MgZrPt4Ga2 in Amm2 by GGA-PBEsol => volume 16 Å³/atom
AlAu in No. 11, +1.5% uniaxial strain along [001] by r²SCAN => volume 17 Å³/atom
Pt2Mo in No. 71, -1% biaxial strain in the (010) plane by r²SCAN => volume 15 Å³/atom; vs experiment: unstrained Pt2Mo (Immm): volume 14.77 Å³/atom (diffraction)
C10H12N2 in No. 9, at 1 GPa by PET-OMat-S+D3(BJ) (machine-learned potential) (remark: doubtful: it relaxed to a cell whose proportions differ from the given one's by over 8%) => volume 8 Å³/atom; vs experiment: C10H12N2 (Cc) at ambient pressure: volume 8.86 Å³/atom (100 K, diffraction)
Cd3ZnS3Te in P3m1, at 1 GPa by HSE => volume 26 Å³/atom
CI2Se4 in No. 33 by rVV10 (remark: doubtful: it relaxed to a cell whose proportions differ from the given one's by over 8%) => volume 30 Å³/atom
Ag2Cu3Pd4 in No. 71 by PET-MAD-S 1.6 (machine-learned potential) => volume 14 Å³/atom
GaLuO3 in Cmcm by GGA-PBEsol => volume 10 Å³/atom
Pd2Mo3 in No. 139 by GGA-PBEsol => volume 15 Å³/atom
Ag2CuInS4 in I-42m, -0.8% biaxial strain in the (001) plane by GGA-PBEsol => volume 21 Å³/atom
GaAlCoY in No. 36 by r²SCAN => volume 17 Å³/atom
LaSc2ZnN in P4/mmm by GGA-PBEsol => volume 20 Å³/atom